DFT results

ordered Sb2Se0.5S2.5 (Cm, #8), two-dimensional crystal, 2L / PBE0@PBE (remark: doubtful) / IP: 5.6 eV
Al3PAs2 (P3m1, #156), (11-20) surface plane, film thickness 6.0 Å / r2SCAN+D3(BJ) / IP: 5.6 eV
zinc-blende Si0.5Ge0.5 (F-43m, #216), (110) surface plane, H-passivated thin film, t = 7.9 Å / HSEsol / IP: 5.0 eV
lithium hexafluoroplatinate(IV) (P4_2/mnm, #136), (001) surface plane, film thickness 9.2 Å / HSE06@PBE / IP: 8.5 eV
ordered Mg0.75Zn0.25O (P3m1, #156), (11-20) surface plane, film thickness 4.9 Å / WC / IP: 5.2 eV
PbSnSSe (R3m), (11-20) surface, 8.4 Å film / HSE06@PBE / IP: 4.7 eV
ordered Sn0.5Ge0.5Se2 (P2/m, #10), two-dimensional crystal, 4L / PBE+D3(BJ) / IP: 5.7 eV
zinc-blende gallium nitride (F-43m, #216), (110) surface plane, film thickness 9.5 Å / PBEsol / IP: 5.8 eV; vs lab value: GaN (P63mc): ionisation energy = 7.5 eV (p-type; sum of electron affinity and band gap)
tungsten diselenide, two-dimensional crystal / HSE06 / IP: 5.5 eV
LiAsSe2 (C2/m, #12), (110) surface plane, film thickness 21.6 Å / r2SCAN (remark: doubtful: the cells may differ in a second way, such as a distortion that only some of them made, so their differences needn't come from the stated change) / IP: 5.3 eV
ordered Ga0.5Al1.5O3 (R-3, #148), (11-20) surface plane, film thickness 9.7 Å / PBEsol / IP: 7.4 eV
Sc2O3, (0001) film, about 7 Å thick / PBEsol / IP: 8.4 eV
beta-magnesium chloride, two-dimensional crystal, 3L / PBE+D3(BJ) / IP: 8.1 eV
InAlPAs (R3m), (11-20) surface, 10.3 Å film / PBEsol / IP: 5.2 eV
1T-platinum diselenide (P-3m1, #164), two-dimensional crystal, 2L / PBE+D3(BJ) / IP: 4.8 eV
MoSSe (P-3m1), sheet, 5 layers / HSE06@PBE (remark: doubtful) / IP: 4.7 eV
1T-hafnium disulfide (P-3m1, #164), two-dimensional crystal, 2L / r2SCAN+D3(BJ) / IP: 6.7 eV
rutile titanium dioxide (P4_2/mnm, #136), (100) surface plane, film thickness 9.3 Å / PBE / IP: 7.7 eV; vs lab value: TiO2 (P42/mnm): ionisation energy = 7.36 eV (single crystal, (001) face, photoelectron spectroscopy)
ordered AlP0.5As0.5 (R3m, #160), (11-20) surface plane, film thickness 7.9 Å / HSE06 / IP: 6.0 eV
magnesium oxide (P4_2/mnm, #136), (100) surface plane, film thickness 8.3 Å / PBE / IP: 5.5 eV; vs lab value: MgO (rock-salt, Fm-3m): ionisation energy = 6.7 eV ((100) face)
Sb2SSeTe (Pm, #6), two-dimensional crystal, 1 ML / PBEsol+D3(BJ) (remark: doubtful) / IP: 5.1 eV
magnesium metagermanate (C2/m, #12), (100) surface plane, film thickness 6.2 Å / PBE / IP: 7.9 eV
In2GaPAs2 (P3m1, #156), (11-20) surface plane, film thickness 4.2 Å / LDA / IP: 5.4 eV
WSSe (P-3m1, #164), two-dimensional crystal, 2L / HSE06@PBE / IP: 4.7 eV
Ge3Si (C2/m), (110) surface, 11.4 Å film, hydrogen-capped / PBEsol / IP: 4.5 eV
ordered Ga0.4Al0.6Sb (C2, #5), (100) surface plane, film thickness 14.5 Å / PBEsol / IP: 4.6 eV
scheelite-type LuVO4 (I41/a), (001) surface, 8.2 Å film / PBEsol / IP: 7.4 eV
wurtzite gallium phosphide, (10-10) surface plane, film thickness 13.4 Å / WC / IP: 5.3 eV; vs lab value: GaP (F-43m): ionisation energy = 6.01 eV
NbS2Cl2 (C2/m, #12), two-dimensional crystal, 2L / LDA / IP: 5.7 eV
GePbCSn (R3m), (11-20) surface, 4.1 Å film / PBE+D3(BJ) / IP: 4.7 eV
BaPbSn2F8, neutral F vacancy (site 4 of 4) in a sheet, 24-atom cell / PBEsol (remark: doubtful) / IP: 3.3 eV
Na3As-type lithium phosphide, (10-10) surface plane, film thickness 10.9 Å / HSE06 / IP: 4.1 eV